Calculated properties

SnSi₂CGe₂(100) surface (space group I-4m2, No. 119), 5.5 Å film; PBEsol; work function φ 4.9 eV
Mn₃Ir(10-10) surface (space group P6₃/mmc, No. 194), 8.8 Å film; PBEsol (remark: doubtful); work function φ 5.0 eV
ordered NiGe₀.₅Si₀.₅(100) surface (space group P2₁, No. 4), 4.6 Å film; LDA; work function φ 4.7 eV
delta′-dititanium nitride(001) surface (space group I4₁/amd, No. 141), 8.8 Å film; PBE; work function φ 3.5 eV
yttrium antimonide, (001)-cut slab, about 9 Å thick; PBE; work function φ 3.9 eV
hcp Hf (space group P63/mmc), (0001) surface, 12.6 Å film; PBE; work function φ 4.4 eV; vs expt.: Hf (P63/mmc): work function 4 eV
ordered Zr₀.₅Ti₀.₅Si(100) surface (space group Pmn2₁, No. 31), 5.6 Å film; PBE; work function φ 3.9 eV
RhCuAl₂(110) surface (space group P4/mmm, No. 123), 6.3 Å film; PBEsol; work function φ 4.7 eV
yttrium dodecaboride(001) surface (space group Fm-3m, No. 225), 7.5 Å film; r2SCAN; work function φ 5.3 eV; vs expt.: YB12 (Fm-3m): work function 4.59 eV (298 K)
NbW (space group Cmmm), (100) surface, 11.3 Å film; PBE; work function φ 3.9 eV
CsMn₂P₂(101) surface (space group I4/mmm, No. 139), 3.6 Å film; PBEsol; work function φ 3.9 eV
W₂MoSi₆(001) surface (space group C222, No. 21), 13.2 Å film; PBEsol; work function φ 4.3 eV
half-Heusler ScAuSn (space group F-43m), (110) surface, 6.8 Å film; PBE; work function φ 4.4 eV
Zr₄PtZn, (100)-cut slab, about 11 Å thick ({001} on the underlying tetragonal axes); PBEsol; work function φ 3.9 eV
MoCo₂B₄(001) surface (space group Immm, No. 71), 18.5 Å film; PBEsol; work function φ 5.1 eV
NiRu (space group P4/mmm), (110) surface, 7.2 Å film; r2SCAN; work function φ 5.0 eV
InAlAsSb(11-20) surface (space group R3m, No. 160), 7.8 Å film; PBEsol; work function φ 3.9 eV
beta-FeB (space group Pnma), (001) surface, 8.0 Å film; PBE; work function φ 4.7 eV; vs expt.: FeB (Pnma): work function 3.6 eV
MoPt2-type VNi₂(100) surface, 7.5 Å film; PBEsol; work function φ 4.5 eV
ordered W₀.₅Mo₀.₅Te₂ (space group Pmn2₁, No. 31), free-standing 2D crystal, 1 layer; LDA; work function φ 4.8 eV
CoAgAl₂(110) surface (space group P4mm, No. 99), 9.0 Å film; PBE; work function φ 4.5 eV
RhCo(11-20) surface (space group R-3m, No. 166), 5.3 Å film; AM05; work function φ 4.2 eV
titanium nitride, (11-20)-cut slab, about 7 Å thick, with Cr for the outermost Ti; PBEsol; work function φ 4.4 eV
face-centered cubic palladium(001) surface, 13.6 Å film; PBEsol; work function φ 5.2 eV; vs expt.: Pd (Fm-3m): work function 5.22 eV (polycrystal, photoelectric effect)
titanium monosilicide, (001)-cut slab, about 10 Å thick; AM05; work function φ 3.8 eV
rock-salt ScN (space group Fm-3m), (001) surface, 8.9 Å film; PBEsol; work function φ 3.5 eV
3R-niobium diselenide (space group R3m, No. 160), free-standing 2D crystal, 2 layers; r2SCAN (remark: doubtful: the result may have an error that comes from the set-up or the analysis); work function φ 5.7 eV; vs expt.: NbSe2 (P63/mmc): work function 5.9 eV
NaCl-type indium monotelluride(001) surface, 12.6 Å film; PW91; work function φ 4.4 eV
ordered W₀.₆Mo₀.₄(100) surface (space group C2/m, No. 12), 12.8 Å film; r2SCAN; work function φ 4.4 eV
TiVSi₄(010) surface (space group Amm2, No. 38), 3.5 Å film; PBEsol; work function φ 4.6 eV
MoReS4 (space group Pmma), sheet, 1 layer; rev-vdW-DF2; work function φ 4.5 eV
L12 ZrIr3 (space group Pm-3m), (111) surface, 4.6 Å film; r2SCAN; work function φ 4.4 eV